alpha-GeTe in R3m, +2.4% uniaxial strain along [0001], other dimensions held
functional: GGA-PBE
calculated E_g: 0.44 eV
experiment: unstrained GeTe (R3m): optical gap 0.5 eV

GeSe, two-dimensional structure
functional: DFT-LDA
ionization energy: 4.39 eV

Mo2SeTe3 in P3m1
functional: rev-vdW-DF2
average volume per atom: 24.0 Å^3/atom

Zr3NbO8 in Amm2
functional: GGA-PBEsol
crystal density: 6.274 g/cc
mean NN distance: 2.059 angstrom
a-axis length: 3.574 angstrom
unit cell dimension b: 7.147 angstrom
unit-cell parameter c: 10.25 angstrom
average nearest-neighbor distance at the 4-coordinate Nb site: 2.033 angstrom

CdHgS2 in P-4m2, on the lattice of CdHgSe2
functional: r²SCANh
calculated min. direct gap: 0.966 eV

Na2SrGeS4 in I-42m
functional: HSE06@PBE
calculated min. direct gap: 3.637 eV
experiment: Na2SrGeS4 (R3c): band gap 3.8 eV (powder, optical absorption edge)

ZrNb5N6 in R32, ε_biax = +3% in the (10-10) plane
functional: r2SCAN meta-GGA
calculated E_g: 0.00 eV

PtNi3Al4 in Pm, +2% uniaxial strain along [010]
functional: SevenNet-0 (machine-learned potential)
energy relative to the unstrained structure: 1.949 meV atom⁻¹
stress along the uniaxial loading direction (positive for tension): 2.491 GPa

lonsdaleite (C), ε_biax = +0.8% in the (0001) plane
functional: SevenNet-0 (machine-learned potential)
energy relative to the unstrained structure: 2.307 meV atom⁻¹
average in-plane stress (tensile positive): 7.943 GPa

rhombohedral KNbO3 in R3m
functional: GGA-PBE
Voigt–Reuss–Hill shear modulus: 30.53 GPa
VRH-averaged elastic modulus E: 83.05 GPa
elastic constant C11: 195.0 GPa
elastic constant C12: 69.50 GPa
elastic constant C13: 43.15 GPa

Ni4GeSi3 in Pm
functional: GGA-PBE
heat of formation: -0.45 eV atom⁻¹

cubic CsPbI3
functional: DFT-LDA
average volume per atom: 46.5 Å^3/atom
experiment: CsPbI3 (Pnma): volume 44.51 Å³/atom (295 K, diffraction)